First-principles data

Within LDA, SnSi5 in I-4m2 is found to have a compression modulus of 85 GPa.
Within MACE-MPA-0 (machine-learned potential), C<sub>3</sub>NbTa<sub>2</sub> in I4/mmm, No. 139 is found to have a V/N of 11.3 A^3/atom.
Within PET-OMAD-S (machine-learned potential), AsLi<sub>4</sub>P<sub>3</sub>Zn<sub>4</sub> in P-43m, No. 215 is found to have a G<sub>Hill</sub> of 49.86 GPa, a Young's modulus E in the Hill approximation of 119.1 GPa, a highest zone-center phonon frequency of the computed cell of 399.4 cm-1, an energy of mixing ΔE<sub>mix</sub> (reference states: LiZnP and LiZnAs, both in space group F-43m) of 3.752 meV atom⁻¹, a Poisson's ratio from the Hill-averaged bulk and shear moduli of 0.194 and a polycrystalline longitudinal sound velocity of 5.697 km s⁻¹.
hcp elemental ruthenium in P6<sub>3</sub>/mmc, No. 194 was studied in revTPSS, where its near-Fermi-level density of states (DOS, window half-width ≈ 0.2 eV) equals 0.771 states/eV per atom and its mean magnitude of the group velocity on the Fermi surface equals 7.080 10⁵ m/s.
Within GGA-PBEsol, rutile tin(IV) oxide in P4<sub>2</sub>/mnm, No. 136 ((001)-plane biaxial strain: -4.5%) is found to have an E<sub>strained</sub> − E<sub>unstrained</sub> of 49.33 meV atom⁻¹ and an average in-plane stress (tensile positive) of -14.63 GPa.
rock salt calcia (under uniaxial strain of +0.8% in the [111] direction) was studied in GGA-PBEsol (remark: without LO-TO splitting), where its highest-frequency Γ mode without LO–TO splitting equals 274 cm-1. As measured, unstrained CaO (Fm-3m) has a highest zone-centre phonon of 311 cm⁻¹.
lithium niobite (LiNbO<sub>2</sub>) was studied in r²SCAN, where its m<sub>h</sub>* (harmonic average over directions) equals 0.632 m_0.
Within GGA-PBEsol, caesium auride (CsAu) in Pm-3m, No. 221 ((110)-plane biaxial strain: +2.4%) is found to have a Poisson's ratio from the Hill-averaged bulk and shear moduli of 0.253, a polycrystalline longitudinal sound velocity of 1.753 km s⁻¹, a transverse wave speed c<sub>T</sub> in a polycrystalline solid of 1.009 km s⁻¹ and a Debye temperature (elastic) of 100.2 K. In experiments on unstrained CsAu (CsCl type, Pm-3m), the Debye temperature is 72 K (from Moessbauer data, at 1 bar, Au-197 Moessbauer).
diamond (carbon) was studied in r²SCAN (remark: doubtful: it includes the strain energy of another functional's geometry), where its E − E(P63/mmc) equals 104.0 meV atom⁻¹.
yttrium hypocarbide (Y<sub>2</sub>C) in R-3m, No. 166 (3 GPa) was studied in GGA-PBEsol, where its V/N equals 21.3 A^3/atom. Measurements on Y2C (R-3m) at ambient pressure find a volume of 22.71 Å³/atom (diffraction).
B1 magnesium monoxide (12 GPa) was studied in r²SCAN, where its calculated E<sub>g</sub> equals 6.23 eV. In the lab, MgO (rocksalt, Fm-3m) at ambient pressure shows a band gap of 7.5 eV (direct).
wurtzite indium mononitride in P6<sub>3</sub>mc, No. 186 (3 GPa) was studied in GGA-PBEsol, where its lattice constant a equals 3.507 Å, its c lattice constant equals 5.661 Å, its crystallographic density D<sub>x</sub> equals 7.094 g/cm³, its average nearest-neighbor distance ⟨d<sub>NN</sub>⟩ equals 2.137 Å, its shortest In–neighbor distance in the first coordination shell equals 2.137 Å and its longest In–neighbour distance in the first coordination sphere equals 2.146 Å. As measured, InN (hexagonal, P63mc) at ambient pressure has a = 3.533, c = 5.693 Å. As measured, InN (wurtzite, P63mc) at ambient pressure has a density of 6.78 g/cm³.
TiMo3 in Cmmm was studied in GGA-PBE, where its V/N equals 16.0 A^3/atom.
Within PET-OMat-S (machine-learned potential), Hf<sub>2</sub>N<sub>4</sub>TiZr in I4/mmm, No. 139 is found to have a formation enthalpy of -1.78 eV per atom.
Within HSE, GeSi3 in Fmm2 is found to have a calculated E<sub>g</sub> of 0.69 eV.
WTaCSi in P3m1 was studied in GGA-PBEsol (remark: doubtful), where its room-temperature resistivity equals 70.4 micro-ohm cm.
Within GGA-PBEsol, Ge<sub>2</sub>LaPd<sub>2</sub> in I4/mmm, No. 139 is found to have an elastic constant C<sub>33</sub> of 176.8 GPa, an elastic constant C<sub>44</sub> of 50.05 GPa, a Poisson's ratio from the Hill-averaged bulk and shear moduli of 0.338, a polycrystalline longitudinal sound velocity of 4.498 km s⁻¹, a transverse wave speed c<sub>T</sub> in a polycrystalline solid of 2.227 km s⁻¹ and a Debye temperature (elastic) of 279.1 K. In the lab, it shows a Debye temperature of 291 K (ThCr2Si2-type, calorimetric, thermal relaxation calorimetry).
W in Im-3m (+2% biaxial strain in the (111) plane, other dimensions held) was studied in EAM (force field), where its E<sub>strained</sub> − E<sub>unstrained</sub> equals 27.66 meV atom⁻¹ and its average in-plane stress (tensile positive) equals 14.31 GPa.
aluminium antimonide (AlSb) in F-43m, No. 216 (2 GPa) was studied in PBEsol on HSE06 bands + spin-orbit coupling, where its 300 K electron mobility averaged over x, y and z equals 353.6 cm² V⁻¹ s⁻¹ and its p-type carrier mobility at 300 K (orientational average) equals 498.7 cm² V⁻¹ s⁻¹. In the lab, AlSb (F-43m) at ambient pressure shows an electron mobility of 200 cm²/(V s) (298 K). In the lab, AlSb (ZnS type, F-43m) at ambient pressure shows a hole mobility of 420 cm²/(V s).
rock salt indium(II) telluride ((111)-plane biaxial strain: -3%) was studied in PBE+D3, where its V/N equals 29.4 A^3/atom. Experiment gives unstrained InTe (Fm-3m) a volume of 29.22 Å³/atom (diffraction).
Within LDA, dhcp gold is found to have a near-Fermi-level density of states (DOS, window half-width ≈ 0.2 eV) of 0.290 states/eV per atom and a mean magnitude of the group velocity on the Fermi surface of 13.05 10⁵ m/s.
Within GGA-PBE, NbIr in Pmma is found to have a V/N of 16.3 A^3/atom. Experimentally, NbIr (P4/mmm) has a volume of 15.67 Å³/atom (diffraction).
Within LDA (VWN), LiBaAs in P-6m2 (at 1 GPa) is found to have a CBM effective mass of 0.12 m_0.
wurtzite ZnO in P63mc (at 8 GPa) was studied in GGA-PBEsol, where its elastic constant C<sub>33</sub> equals 241.0 GPa, its elastic constant C<sub>44</sub> equals 29.19 GPa, its Poisson's ratio from the Hill-averaged bulk and shear moduli equals 0.416, its polycrystalline longitudinal sound velocity equals 6.114 km s⁻¹, its transverse wave speed c<sub>T</sub> in a polycrystalline solid equals 2.317 km s⁻¹ and its Debye temperature (elastic) equals 349.4 K. When ZnO (P63mc) at ambient pressure is measured, the C33 is 210.9 GPa (single crystal, 300 K) and the longitudinal speed of sound is 5.96 km/s (Voigt-Reuss-Hill average of measured elastic constants). When ZnO (hexagonal, P63mc) at ambient pressure is measured, the C44 is 42.5 GPa (single crystal, 293 K). When ZnO (wurtzite, P63mc) at ambient pressure is measured, the Poisson's ratio is 0.357 (single crystal, 293 K, Hill average from single-crystal constants, ultrasonic pulse), the transverse speed of sound is 2945 m/s and the Debye temperature is 416 K (extrapolated to 0 K).